Calculated properties

Q: What does DFT (r2SCAN) give for HgF₂ (Fm3̄m)?
A: The bulk modulus B_0 is 105 GPa.
Experimentally, HgF2 (Fm-3m) has a bulk modulus of 94.4 GPa (powder, high-pressure X-ray diffraction).